formula	symmetry	system	functional	remark	result	observed
Sr2Mg2As2Se	R-3m	-	r2SCAN meta-GGA	-	net magnetic moment 0.00 μB/atom	-
GeO2	No. 60	-	HSE06 hybrid DFT	-	calculated least direct gap 4.13 eV	GeO2 (rutile, P42/mnm): band gap = 4.68 eV (10 K, optical absorption)
WTeS	No. 8	-	the study of doping limits (r2SCAN+rVV10, against HSE06's band edges)	-	n-type doping limit below the conduction-band bottom -0.75 eV	-
GaIr	No. 198	-	r2SCAN meta-GGA	-	formation energy -0.42 eV/atom	GaIr (Pm-3m): formation enthalpy = -86.6 kJ/mol (give or take 0.019, by direct synthesis calorimetry)
Nb4Bi4O15Cl2	No. 2	-	r2SCAN+D4	-	volume 15.0 Å³/atom	-
Be2SnSiN4	Pc	(010) surface	r2SCAN meta-GGA	-	surface energy 1.95 J/m2	-
Au2VTa2C2(0001) surface	No. 166	-	r2SCAN meta-GGA	-	adsorption energy of whole H2O in r2SCAN -0.29 eV	-
Ga4SbAs3	No. 215	-	HSE06 hybrid DFT	-	calculated least direct gap 0.83 eV	GaAs0.75Sb0.25 (alloy, F-43m): band gap = 1.08 eV (film, 300 K, photoemission)
Ra5N3(0001) surface	No. 166	-	r2SCAN meta-GGA	on the second side of (0001), C next to Ra, H to N and Ra	barrier to splitting gaseous CH4 in r2SCAN 0.68 eV; transition-state energy for splitting CH4 in r2SCAN 0.68 eV	-
RbCsC2O4(112) surface	No. 62	-	r2SCAN+rVV10	-	surface energy 0.30 J/m2	-
Si9O2N6	No. 4	-	r2SCAN meta-GGA	-	shear modulus 87 GPa; Young's modulus 217 GPa	-
Li14Ir5B10C10	R-3m	(0001) surface	r2SCAN+D4	-	surface energy 0.22 J/m2	-
CoLi2O3	No. 12	-	r2SCANh	-	calculated band gap 2.00 eV	-
MnPbO4	No. 60	-	r2SCAN+U	-	density 7.86 g/cm³; energy above competing phases -9 meV/atom	-
Cu11Au7Si2	P1	(110) surface	r2SCAN meta-GGA	-	surface energy 1.25 J/m2	-
Ni20Ga3B6	Fm-3m	-	r2SCAN meta-GGA	-	density 8.56 g/cm³; energy above competing phases -17 meV/atom; cohesive energy 5.08 eV/atom; states at Fermi level 0.44 per eV per atom	-
Al3LiSiB2O10	No. 7	-	r2SCAN meta-GGA	-	net magnetic moment 0.00 μB/atom	-
W16Ta2LiKSe6S30	No. 164	-	r2SCAN+rVV10	-	net magnetic moment 0.00 μB/atom	-
Ni2CaO4	No. 57	-	HSE06 hybrid DFT	-	calculated least direct gap 2.26 eV; density 5.23 g/cm³; energy above competing phases 68 meV/atom	-
Be2ZnTe3	No. 9	-	HSE06 hybrid DFT	-	calculated least direct gap 3.11 eV	-
Re6Hf2Y(100) surface	No. 141	-	r2SCAN meta-GGA	-	work function 3.85 eV	-
CdN2H6F2	No. 12	-	r2SCAN+D4	-	formation energy -0.98 eV/atom	-
Mo4Zr3Ge2Si2	No. 71	-	r2SCAN meta-GGA	-	net magnetic moment 0.00 μB/atom	-
YNiGe2	Cmcm	(131) surface	RPBE	on (131), next to Ni and Y	energy of H2's fragments side by side in RPBE 0.13 eV	-